At the PET-MAD-S 1.6 (machine-learned potential) level, cotunnite HfO2 [Pnma] (-1.2% biaxial strain in the (001) plane) shows a volume of 9.8 Å³/atom. In the lab, unstrained HfO2 (P21/c) shows a volume of 11.53 Å³/atom (diffraction).
At the rev-vdW-DF2 level, Rb4HCl2Br [P2/m] shows a volume of 36.2 Å³/atom.
According to DFT (r2SCAN), HfTa5Sn2 [P-4m2] has a volume of 19.0 Å³/atom.
At the PET-OMAD-S (machine-learned potential) level, Nb2CuCS2 [P3m1] shows a volume of 14.3 Å³/atom.
At the DFT (r2SCAN) level, VCo3Al2 [P4/mmm] shows a volume of 11.6 Å³/atom.
At the DFT (PBEsol) level, Rb2PbCd2Te4 [C2/m] shows a volume of 35.8 Å³/atom.
At the optPBE-vdW level, YRu [P63/mmc] shows a volume of 23.2 Å³/atom.
According to DFT (r2SCAN), NiIn4 [Pm-3m] has a volume of 24.4 Å³/atom.
At the TM level, BaTiAs2 [P63/mmc] (+1.2% biaxial strain in the (0001) plane) shows a volume of 24.3 Å³/atom.
According to DFT (PBEsol), Al4NP3 [Amm2] (-0.75% biaxial strain in the (001) plane) has a volume of 17.4 Å³/atom.
According to rev-vdW-DF2, S [C222_1] (+1.5% biaxial strain in the (001) plane) has a volume of 24.5 Å³/atom. As measured, unstrained S (Fddd) has a volume of 25.76 Å³/atom (298 K, diffraction).
At the DFT (r2SCAN) level, InScY4Sb6 [Cm] shows a volume of 35.6 Å³/atom.